r²SCAN predicts that cubic TiMo2Mn [F-43m] has an atomic volume of 14 Å³ per atom.
When Mg2GeO4 (Fd-3m) at ambient pressure is measured, the volume is 10.01 Å³/atom (diffraction). GGA-PBEsol predicts that orthorhombic Mg2GeO4 [Cmc21] (under an applied pressure of 5 GPa) has an atomic volume of 9 Å³ per atom.